Simulation summary

C15 SrPd₂ by PET-OMat-S (machine-learned potential) (remark: without LO-TO splitting) -> highest optical phonon frequency at Γ 198 cm^-1
WMoSe₄, ultrathin sheet, +1.6% uniaxial strain along the shortest lattice vector by DFT-PBEsol (remark: without LO-TO splitting) -> highest optical phonon frequency at Γ 341 cm^-1
AlInNSb [Pmm2] by DFT-PBE (remark: without LO-TO splitting) -> highest optical phonon frequency at Γ 699 cm^-1
NbMoS₂Se₂ [P3m1, #156] by GFN1-xTB (tight binding) (remark: without LO-TO splitting) -> highest optical phonon frequency at Γ 355 cm^-1
In₂Ga₂PAs₃ [Pm, #6] by DFT-PBEsol (remark: without LO-TO splitting) -> highest optical phonon frequency at Γ 336 cm^-1
zinc-blende indium monoantimonide, -0.5% strain applied along the [111] axis by DFT-r2SCAN (remark: without LO-TO splitting) -> highest optical phonon frequency at Γ 175 cm^-1; vs experiment: unstrained InSb (zinc blende, F-43m): highest zone-centre phonon 180 cm⁻¹ (Raman spectroscopy)
Y₂Sc₂InN₅ [R3m, #160] by PET-OMat-S (machine-learned potential) (remark: without LO-TO splitting) -> highest optical phonon frequency at Γ 586 cm^-1
Al₂NP [P3m1, #156] by RPBE+D3 (remark: without LO-TO splitting) -> highest optical phonon frequency at Γ 640 cm^-1
Pt2Mo-type VNi₂ [Immm, #71], +1% strain applied along the [100] axis by MEAM (force field) (remark: doubtful: it relaxed to a cell whose proportions differ from the given one's by over 8%; without LO-TO splitting) -> highest optical phonon frequency at Γ 401 cm^-1
In₂Ga₆Se₅S₃ [P3m1, #156] by SevenNet-0+D3(BJ) (machine-learned potential) (remark: without LO-TO splitting) -> highest optical phonon frequency at Γ 301 cm^-1
TaNbAs₂O₁₀ [Pm, #6] by PET-MAD-S 1.6 (machine-learned potential) (remark: without LO-TO splitting) -> highest optical phonon frequency at Γ 944 cm^-1
WC-type MoN [P-6m2], +2.4% biaxial strain in the (0001) plane, other dimensions held by DFT-r2SCAN (remark: without LO-TO splitting) -> highest optical phonon frequency at Γ 464 cm^-1
WMoS₄ [P-6m2, #187], +1.2% strain applied along the [0001] axis by PBE+D3(BJ) (remark: without LO-TO splitting) -> highest optical phonon frequency at Γ 466 cm^-1
Cu₂InGaO₄ [P-3m1, #164], biaxially strained by +2.4% in the (10-10) plane by r2SCAN+rVV10 (remark: without LO-TO splitting) -> highest optical phonon frequency at Γ 696 cm^-1
alpha-gallium mononitride by DFT (LDA) (remark: without LO-TO splitting) -> highest optical phonon frequency at Γ 698 cm^-1; vs experiment: highest zone-centre phonon 692 cm⁻¹ (300 K, inelastic x-ray scattering)
B2 YRh, pressurized to 8 GPa by DFT-r2SCAN (remark: without LO-TO splitting) -> highest optical phonon frequency at Γ 165 cm^-1
GeSnO₄ [P2₁/c, #14], biaxially strained by +0.8% in the (001) plane by PET-MAD-S 1.6 (machine-learned potential) (remark: without LO-TO splitting) -> highest optical phonon frequency at Γ 787 cm^-1
Re2NiSn [Ama2] by PET-OMat-S (machine-learned potential) (remark: without LO-TO splitting) -> highest optical phonon frequency at Γ 232 cm^-1
silver monobromide [Fm-3m, #225], at the lattice parameters of AgCl by DFT-PBE (remark: without LO-TO splitting) -> highest optical phonon frequency at Γ 115 cm^-1; vs experiment: unstrained AgBr (NaCl type, Fm-3m): zone-centre TO phonon 79 cm⁻¹
Ga₂AlAs₂Sb [P3m1, #156] by DFT-PBE (remark: without LO-TO splitting) -> highest optical phonon frequency at Γ 342 cm^-1
GeSi₃C₄ [P3m1, #156] by DFT-PBEsol (remark: without LO-TO splitting) -> highest optical phonon frequency at Γ 898 cm^-1
Cd₃Mg₃SSe₅ [P3m1, #156] by PET-OMAD-S (machine-learned potential) (remark: without LO-TO splitting) -> highest optical phonon frequency at Γ 348 cm^-1
Sc₅GaN₆ [P-6m2, #187] by DFT-r2SCAN (remark: without LO-TO splitting) -> highest optical phonon frequency at Γ 705 cm^-1
LiZn₂ [P6/mmm, #191] by revPBE (remark: without LO-TO splitting) -> highest optical phonon frequency at Γ 357 cm^-1